With PET-OMat-S (machine-learned potential), we obtain for ordered Sn0.5Ge0.5Se2 (P21/c) (uniaxial strain ε = +0.8% along [010]) a volume of 28 Å^3/atom.
With CHGNet 0.3.0+D3(BJ) (machine-learned potential), we obtain for ZrHfS2TeSe (Pm) ((001)-plane biaxial strain: -2.4%) a volume of 24 Å^3/atom.
Calculations on ordered InP0.6As0.4 (R3m) with GFN1-xTB (tight binding) yield a volume of 27 Å^3/atom.
Calculations on AlN ((0001)-plane biaxial strain: -0.8%) with PBEsol+D3(BJ) yield a volume of 10 Å^3/atom. In experiments on unstrained AlN (P63mc), the volume is 10.43 Å³/atom (diffraction).
With PBEsol, we obtain for Cd2WMoO8 (P2) a volume of 12 Å^3/atom.
With CHGNet 0.3.0 (machine-learned potential), we obtain for LiLaH2F2 (R3m) (at a pressure of 8 GPa) a volume of 11 Å^3/atom.
With r2SCAN+rVV10, we obtain for TaW3 (P2/m) a volume of 16 Å^3/atom.
Calculations on CoFe (Amm2) (-2.4% biaxial strain in the (100) plane) with EAM (force field) yield a volume of 11 Å^3/atom. Experiment gives unstrained CoFe (Pm-3m) a volume of 11.66 Å³/atom (diffraction).
With PBEsol, we obtain for VTaO5 (Cm) a volume of 13 Å^3/atom. Experiment gives VTaO5 (Pnma) a volume of 16.19 Å³/atom (diffraction).
With PBE, we obtain for SnIn (P63/mmc) a volume of 31 Å^3/atom.
With rigid-ion Morse (force field), we obtain for TiO2(B) (C2/m) (+0.75% biaxial strain in the (100) plane) (remark: doubtful: it relaxed to a cell whose proportions differ from the given one's by over 8%) a volume of 12 Å^3/atom. Experiment gives unstrained TiO2 (P42/mnm) a volume of 10.39 Å³/atom (diffraction).
Calculations on TaTiPb2O6 (I4/m) with PBE yield a volume of 13 Å^3/atom.
With PBE, we obtain for FeMo4Nd9 (P63/mmc) a volume of 26 Å^3/atom.
With PBE, we obtain for ordered Mg0.5Zn0.5O (P-4m2) ((001)-plane biaxial strain: -1.5%) a volume of 12 Å^3/atom.
With PBE, we obtain for SnCs2I6 double perovskite (uniaxial strain ε = -1% along [111]) a volume of 48 Å^3/atom. Measurements on unstrained SnCs2I6 (Fm-3m) find a volume of 43.67 Å³/atom (293 K, diffraction).
With r²SCAN, we obtain for SnTi2O6 (C2) ((001)-plane biaxial strain: +2%) a volume of 18 Å^3/atom.